Calculated properties

Task: estimate the DFT-r2SCAN result for HgIr₇ (space group No. 225) (ε_biax = -1.5% in the (111) plane, all other strains zero).
Answer: reflectance at 589 nm 75.74 %, refractive index at 589 nm 2.449, extinction coefficient at 589 nm 5.337, refractive index at 193 nm 1.162 and extinction coefficient at 193 nm 1.873

Q: What does SevenNet-l3i5 (machine-learned potential) give for LuMg₄La₃ (space group No. 123)?
A: The elastic constant C44 is 21.73 GPa and the Poisson's ratio (Hill average) is 0.374.

Task: estimate the DFT-HSE06 result for Ca3GeO (space group Imma) (+2% uniaxial strain along [100]).
Answer: longest distance from Ca to its first shell of neighbours 2.386 Å and mean transverse strain -0.316 %

Experiment gives unstrained ZrO2 (Pca21) a volume of 11.28 Å³/atom (diffraction).
Q: What does PET-MAD-S 1.6 (machine-learned potential) give for ZrO2 (space group Pca21) (-1.5% biaxial strain in the (010) plane)?
A: The volume is 11.1 Å³/atom.

Q: What does PBEsol+DMFT give for Ni₃N (space group No. 182)?
A: The largest lasting moment of a d shell in the paramagnet is 0.092 μB, the largest instantaneous moment of a d shell is 1.071 μB and the mass enhancement of the quasiparticles is 1.526.

Task: estimate the r2SCAN+D4 result for ordered InTe₀.₅Se₀.₂₅S₀.₂₅ (space group No. 160).
Answer: volume 32.0 Å³/atom

Task: estimate the DFT-PBEsol result for YBaSe₂H (space group No. 123).
Answer: bulk modulus 52 GPa

Q: What does PBEsol+DMFT give for CrCu4 (space group P-1) (remark: not the ground state)?
A: The calculated band gap is 0.00 eV.